DFT results

Experiment gives FeSe (P63/mmc) a formation enthalpy of -75 kJ/mol (NiAs type, 298 K). When hexagonal FeSe is calculated with SevenNet-0 (machine-learned potential), the ΔHf is -0.10 eV/atom.

When tetragonal GeIn2S2Te2 (space group I-4m2) is calculated with r²SCAN, the ΔHf is -0.25 eV/atom.

When PtCo (P4/mmm) is measured, the formation enthalpy is -0.13 eV/atom (thermochemical compilation). When cubic PtCo (space group Pm-3m) is calculated with GGA-PBEsol, the ΔHf is 0.12 eV/atom.

When monoclinic Ta3CN2 (space group Cm) is calculated with GGA-PBEsol, the ΔHf is -1.02 eV/atom.

We ran PET-OMAD-S+D3(BJ) (machine-learned potential) on trigonal ordered GaTe0.5Se0.5 (space group P3m1) and found that its ΔHf is -0.36 eV/atom.

When orthorhombic GaIn3P3Sb (space group Pmm2) is calculated with PET-MAD-S 1.6 (machine-learned potential), the ΔHf is -0.31 eV/atom.

We ran r²SCAN on orthorhombic Au2K2I3Cl3 (space group Fmm2) (remark: doubtful: it includes the strain energy of another functional's geometry) and found that its ΔHf is -1.01 eV/atom.

When Mg3SSe2 (space group P3m1) is calculated with PET-MAD-S 1.6+D3(BJ) (machine-learned potential), the ΔHf is -1.55 eV/atom.

Experimentally, ZrSi (Pnma) has a formation enthalpy of -37 kcal/mol (FeB type, 298 K). When alpha-ZrSi (space group Pnma) is calculated with r²SCAN (remark: doubtful: it includes the strain energy of another functional's geometry), the ΔHf is -0.98 eV/atom.

We ran PBE+D3(BJ) on AgInSSe (space group R3m) (remark: doubtful: it includes the strain energy of another functional's geometry) and found that its ΔHf is -0.41 eV/atom.

Experimentally, MgSe (Fm-3m) has a formation enthalpy of -293 kJ/mol (powder, tabulated experimental enthalpy). When B4 MgSe is calculated with r²SCAN, the ΔHf is -1.48 eV/atom.

When orthorhombic NbTiSi2 (space group Pmm2) is calculated with GGA-PBE (remark: doubtful: it includes the strain energy of another functional's geometry), the ΔHf is -0.44 eV/atom.

We ran GGA-PBEsol on Cs2PtC2 (space group P-3m1) and found that its ΔHf is -0.05 eV/atom.

When tetragonal NiPtGeSi (space group P4mm) is calculated with GGA-PBEsol, the ΔHf is -0.43 eV/atom.

Experiment gives TaLiO3 (rhombohedral, R3c) a formation enthalpy of -1416 kJ/mol (powder, 298 K, oxide melt solution calorimetry with thermochemical cycle). We ran RPBE on tetragonal TaLiO3 (space group P4/mbm) (remark: doubtful: it includes the strain energy of another functional's geometry) and found that its ΔHf is -2.45 eV/atom.

When monoclinic PtTiS2Se2 (space group C2/m) is calculated with MACE-MPA-0 (machine-learned potential) (remark: doubtful: it includes the strain energy of another functional's geometry), the ΔHf is -0.67 eV/atom.

When orthorhombic AlInZnO4 (space group Imma) is calculated with GGA-PBE, the ΔHf is -2.01 eV/atom.

When trigonal In4B2NSb5 (space group P3m1) is calculated with GGA-PBEsol, the ΔHf is 0.22 eV/atom.

When rhombohedral NiRu (space group R-3m) is calculated with GGA-PBEsol, the ΔHf is 0.16 eV/atom.

We ran GGA-PBE on orthorhombic NbLuO4 (space group Cmmm) and found that its ΔHf is -3.02 eV/atom.

We ran PET-OMat-S+D3(BJ) (machine-learned potential) on tetragonal ordered CdSe0.2Te0.8 (space group I-4) and found that its ΔHf is -0.39 eV/atom.

We ran MACE-MPA-0 (machine-learned potential) on CuIn (space group Imma) and found that its ΔHf is 0.10 eV/atom.

As measured, ZnAl2O4 (Fd-3m) has a formation enthalpy of -2071 kJ/mol (298 K). We ran GGA-PBE on rhombohedral ZnAl2O4 (space group R3m) and found that its ΔHf is -2.48 eV/atom.

When trigonal Zn4Cd3MgO8 (space group P3m1) is calculated with MACE-MPA-0 (machine-learned potential), the ΔHf is -1.52 eV/atom.